WTa3N4 (space group P-3m1) | LDA | atomic volume: 10.3 Å^3/atom
PtNi3Ge2Si2 (space group Pm), biaxially strained by -1% in the (001) plane | PBE | atomic volume: 13.7 Å^3/atom
MgZn2O3 (space group Cmc2_1) | PBEsol | formation energy: -1.90 eV per atom
rosiaite-type CaSb2O6 | PBE | volumetric mass density: 5.035 g/cm³ | average distance from each atom to its closest neighbor: 2.066 Å | a-axis lattice constant: 5.316 Å | c: 5.114 Å | mean distance between the calcium site and the 6 closest atoms: 2.434 Å [experiment: a = 5.241, c = 5.022 Å]
NiCdO4 (space group Amm2) | PBE+D3(BJ) | electronic DOS in a window of about ±0.2 eV centered on the Fermi energy: 0.511 states/eV per atom | spin polarisation near the Fermi level: -16.53 % | max. atomic spin moment ms: 0.181 μB
SrIn2Si2 (space group I4/mmm), in the SrAg2Si2 lattice | r2SCAN | electronic DOS in a window of about ±0.2 eV centered on the Fermi energy: 0.460 states/eV per atom
W2IrNi (space group Pmmm) | PBE | formation energy: -0.11 eV per atom
ordered ZnS0.25Se0.75 (space group Cm) | PBEsol | mean distance between the zinc site and the 4 closest atoms: 2.413 Å
VF2 (space group P42/mnm), +1% biaxial strain in the (001) plane | PBE+U | electron effective mass: 0.54 m0
ordered Cd0.875Zn0.125S (space group P3m1), biaxially strained by -0.8% in the (11-20) plane | PBEsol | harmonic mean of the directional hole effective masses: 0.344 m0 | strain-induced change in total energy: 0.922 meV atom⁻¹ | avg. in-plane stress (+ = tension): -0.677 GPa
HfZr2GeO8 (space group Cm) | LDA (remark: doubtful: it includes the strain energy of another functional's geometry) | formation energy: -3.29 eV per atom
LaAgOS (space group I-4m2), in the YAgOS lattice | HSE03 | computed E_gap: 0.99 eV
NaLiVNbS6 (space group R3) | PBE (remark: doubtful) | electron effective mass: 1.73 m0
Pd (space group Im-3m) | PBEsol | electronic DOS in a window of about ±0.2 eV centered on the Fermi energy: 1.251 states/eV per atom | mean Fermi velocity ⟨vF⟩: 4.899 10⁵ m/s
HfNbWC3 (space group P3m1) | r2SCAN | volumetric mass density: 12.06 g/cm³ | average distance from each atom to its closest neighbor: 2.226 Å | a-axis lattice constant: 3.177 Å | c: 7.740 Å | mean distance between the hafnium site and the 6 closest atoms: 2.280 Å
Ga5AlN6 (space group P31m) | GFN1-xTB (tight binding) | atomic volume: 12.8 Å^3/atom
Ru4HfZrSi4 (space group P4/mmm) | WC | electronic DOS in a window of about ±0.2 eV centered on the Fermi energy: 0.421 states/eV per atom
Li2MgZrO4 (space group I-4m2), [001] axis strained uniaxially by +1.6% | r2SCAN | lowest Γ-point phonon frequency excluding acoustic modes (imaginary reported as negative): -108.7 cm-1 | one-third of the trace of the high-frequency dielectric tensor: 3.701 | static refractive index n(0) averaged over directions: 1.924 | birefringence (ne − no): 0.036
CaHfO3 (space group Pm-3m), in the SrHfO3 lattice | r2SCAN (remark: without LO-TO splitting) | maximum zone-center phonon frequency (no LO-TO splitting): 597 cm-1
InGa3PAs3 (space group Pm) | PBE+SOC (remark: doubtful: it includes the strain energy of another functional's geometry) | formation energy: -0.30 eV per atom
h-BN (space group P6_3/mmc), [1-100] axis strained uniaxially by +1.2% | GFN1-xTB (tight binding) | atomic volume: 9.3 Å^3/atom [experiment: unstrained BN (P63/mmc): volume = 9.04 Å³/atom (diffraction)]
Mn3Ni3Sn2 (space group P4mm) | PBEsol | atomic volume: 13.2 Å^3/atom
Ca4NSbBr2 (space group I-4m2), at 4 GPa | PBEsol | a-axis lattice constant: 5.662 Å | c: 11.89 Å | volumetric mass density: 3.970 g/cm³ | average distance from each atom to its closest neighbor: 2.635 Å | shortest Br nearest-neighbour distance: 2.831 Å | largest Br–ligand distance in the first coordination shell: 3.005 Å
Ge2BiSbTe5 (space group Cm) | HSE06 | computed E_gap: 0.36 eV
Mg5ZnSe6 (space group P4/mmm) | PBEsol (remark: without LO-TO splitting) | maximum zone-center phonon frequency (no LO-TO splitting): 273 cm-1
T′-phase Pr2CuO4, biaxially strained by +0.5% in the (001) plane | PBE | a-axis lattice constant: 3.990 Å | c: 11.89 Å | volumetric mass density: 7.180 g/cm³ | average distance from each atom to its closest neighbor: 2.196 Å | shortest Cu nearest-neighbour distance: 1.995 Å | largest Cu–ligand distance in the first coordination shell: 1.995 Å [experiment: unstrained Pr2CuO4 (I4/mmm): a = 3.96, c = 12.236 Å (298 K, X-ray powder diffraction)]
cubic perovskite YAlO3 | PBEsol | electron effective mass: 0.45 m0
VAg4Cd (space group Cmc2_1) | PBE | atomic volume: 18.6 Å^3/atom
ZnS (space group P6_3mc), biaxially strained by +0.8% in the (0001) plane | PET-MAD-S 1.6 (machine-learned potential) | strain-induced change in total energy: 1.189 meV atom⁻¹ | avg. in-plane stress (+ = tension): 1.206 GPa
AgAu2Sn (space group Pmm2), [010] axis strained uniaxially by +2.4% | LDA | electronic DOS in a window of about ±0.2 eV centered on the Fermi energy: 0.301 states/eV per atom
SrSc2TiO6 (space group P4/mmm) | r2SCAN (remark: doubtful) | electron effective mass: 1.27 m0
rock-salt HfN (space group Fm-3m), biaxially strained by -1.5% in the (001) plane | PBE | atomic volume: 11.5 Å^3/atom [experiment: unstrained HfN (Fm-3m): volume = 11.53 Å³/atom (diffraction)]